According to PBE, galena (lead(II) sulfide) (Fm-3m) (uniaxial strain ε = +1.2% along [111]) has a volume per atom of 27 A^3/atom. When unstrained PbS (Fm-3m) is measured, the volume is 25.91 Å³/atom (150 K, diffraction).

At the PET-OMat-S (machine-learned potential) level, rhombohedral ordered GaTe0.5Se0.5 (R-3m) (biaxially strained by +2% in the (11-20) plane) shows a volume per atom of 24 A^3/atom.